Simulation summary

compound; symmetry; system; functional; remark; result; experiment
SnZn2SiO6; R3; -; rigid-ion Morse (force field); -; volume per atom 9.9 Å3/atom; -
TaTi2O6; P312; -; SevenNet-l3i5 (machine-learned potential); -; lowest zone-center optical phonon frequency (negative if imaginary) 78.74 cm-1; -
Mo3WSSe7; Pm; -; PET-OMAD-S (machine-learned potential); doubtful: it includes the strain energy of another functional's geometry; E_f -0.72 eV/atom; -
Ba3SrTa2O9; P63/m; at 3 GPa; HSE06 hybrid DFT; -; "lattice constant a 6.033 Å; c-axis lattice parameter 15.28 Å; theoretical density 6.933 g cm⁻³; mean nearest-neighbor separation 2.125 Å; shortest O–X distance (X in the first shell) 1.886 Å; d_max from O to its first coordination shell 2.124 Å"; Ba3SrTa2O9 (P63/m) at ambient pressure: a = 6.078, c = 15.336 Å (diffraction)